| formula | symmetry | case | theory | volume [Å³ per atom] | experimental value |
|---|---|---|---|---|---|
| V2Zn4O | P-3m1 | - | r2SCAN | 12.8 | - |
| Rb2PaTaSe6 | P63mc | - | PBEsol | 30.5 | - |
| NpSrF<sub>5</sub> | Cc | - | r2SCAN | 13.7 | - |
| orthorhombic MnFeP | Pnma | - | PBE | 11.2 | - |
| SnTiF<sub>8</sub> | P4/mmm | - | r2SCAN+rVV10 | 12.3 | - |
| NaNbSe2 | P63/mmc | - | PBE | 20.8 | volume 20.10 Å³/atom (diffraction) |
| CoCaK<sub>2</sub>F<sub>6</sub> | P4/mmm | - | r2SCAN+U | 15.2 | - |
| Be5Ga4B6S20 | I-4 | - | HSEsol | 15.9 | - |
| NbCoO<sub>4</sub> | P-42<sub>1</sub>m | - | r2SCAN+U | 10.2 | NbCoO4 (C2/m): volume 11.76 Å³/atom (diffraction) |
| La<sub>2</sub>C<sub>3</sub>N<sub>6</sub> | C2/m | - | r2SCAN | 15.0 | - |
| Co<sub>2</sub>La<sub>2</sub>O<sub>5</sub> | Ima2 | - | r2SCAN | 13.5 | - |
| ZnNiFe<sub>3</sub>B<sub>4</sub> | Imm2 | - | r2SCAN | 8.7 | - |
| Cu2InGaTe4 | I-4 | - | r2SCAN | 28.8 | - |
| Mg<sub>5</sub>Sc<sub>4</sub>Li | P4/mmm | - | PBE | 22.8 | - |
| Ca2Lu3P4 | R-3m | - | r2SCAN+rVV10 | 24.7 | - |
| AuKSb | C2/m | non-spin-polarized | r2SCAN | 35.0 | - |
| ZrHoS<sub>2</sub> | P6<sub>3</sub>/mmc | - | PBE | 19.4 | - |
| Al<sub>2</sub>BaAs<sub>2</sub>O<sub>7</sub> | R32 | - | r2SCAN | 16.4 | - |
| Bi<sub>2</sub>CaSe<sub>4</sub> | R-3m | - | rev-vdW-DF2 | 28.3 | - |
| NbTe<sub>4</sub> | P4/mcc | - | r2SCAN | 30.2 | volume 27.67 Å³/atom (diffraction) |
| LuBiCl3F3 | P-6 | - | HSE06 | 17.9 | - |
| HfCo2Ni3 | R3m | - | r2SCAN | 12.3 | - |
| CoSbTe | P2<sub>1</sub>/c | - | r2SCAN+rVV10 | 20.6 | - |
| Hf2Ir5Pd | P4/mmm | - | r2SCAN | 15.4 | - |